First-principles data

According to PBEsol, Zr8In4Zn3Ga in #139 has a formation energy of -0.38 eV/atom.
At the r2SCAN level, Ti2Co3Ni2Al3 in #99 shows a formation energy of -0.55 eV/atom.
At the MS-B86bl level, Mg2CuAs2O8 in P-1 (remark: doubtful: it includes the strain energy of another functional's geometry) shows a formation energy of -1.58 eV/atom.
According to r2SCAN, Ag3BiSe4 in #12 has a formation energy of -0.19 eV/atom.
At the HSE06 level, Hf3ZrSb4O2 in #38 (remark: doubtful: it includes the strain energy of another functional's geometry) shows a formation energy of -1.17 eV/atom.
At the PBEsol+D3 level, SiP2O6F2 in #147 (remark: doubtful: it includes the strain energy of another functional's geometry) shows a formation energy of -2.48 eV/atom.
According to HSE06, ordered Rh3Al2.5Ga1.5 in #6 (remark: doubtful: it includes the strain energy of another functional's geometry) has a formation energy of -1.01 eV/atom.
At the RPA@PBEsol level, MnFePd2 in I4/mmm (remark: not the ground state; doubtful: it includes the strain energy of another functional's geometry) shows a formation energy of -0.27 eV/atom.
According to r2SCAN, InCuAl2O4 in #187 has a formation energy of -2.38 eV/atom.
According to MACE-MPA-0 (machine-learned potential), Fe5Co4Ni in P4/m has a formation energy of -0.03 eV/atom.
At the r2SCAN level, NiCu6Al7 in #10 shows a formation energy of -0.27 eV/atom.
At the PBEsol level, Pb2MgSbBi in Cmc21 shows a formation energy of -0.08 eV/atom.
At the MS-B86bl level, Pb5Ge6C in #6 (remark: doubtful: it includes the strain energy of another functional's geometry) shows a formation energy of 0.35 eV/atom.
According to r2SCAN+rVV10, Ru3Al2Si in Cmmm (remark: doubtful: it includes the strain energy of another functional's geometry) has a formation energy of -0.76 eV/atom.
At the PET-OMat-S (machine-learned potential) level, Ca2PdIrIn in Pmmn (Pmmn order with 0% unlike pairs) shows a formation energy of -0.60 eV/atom.
At the PBEsol level, MgB2S4 in I4/m shows a formation energy of -0.67 eV/atom.
According to SevenNet-0 (machine-learned potential), Y3Pt2Au3 in P-62m has a formation energy of -1.04 eV/atom.
In the lab, NbO2 (I41/a) shows a formation enthalpy of -796.2 kJ/mol (298 K). At the r2SCAN+D3(BJ) level, NbO2 in P63/mmc shows a formation energy of -2.47 eV/atom.
As measured, TiNi3 (P63/mmc) has a formation enthalpy of -169 kJ/mol (by direct synthesis calorimetry). At the PBEsol level, TiNi3 in #11 shows a formation energy of -0.45 eV/atom.
According to r2SCAN, MoCu8 in #139 has a formation energy of 0.17 eV/atom.
At the AM05 level, Sc5HfAg4 in #123 (remark: doubtful: it includes the strain energy of another functional's geometry) shows a formation energy of -0.20 eV/atom.
According to r2SCAN, Cs2LiRhF6 in #225 has a formation energy of -2.63 eV/atom.
At the r2SCAN level, Co3PtAl4 in #229 (remark: doubtful) shows a formation energy of -0.68 eV/atom.
At the HSE06 level, TaRhCoZn in #119 (remark: doubtful: it includes the strain energy of another functional's geometry) shows a formation energy of -0.35 eV/atom.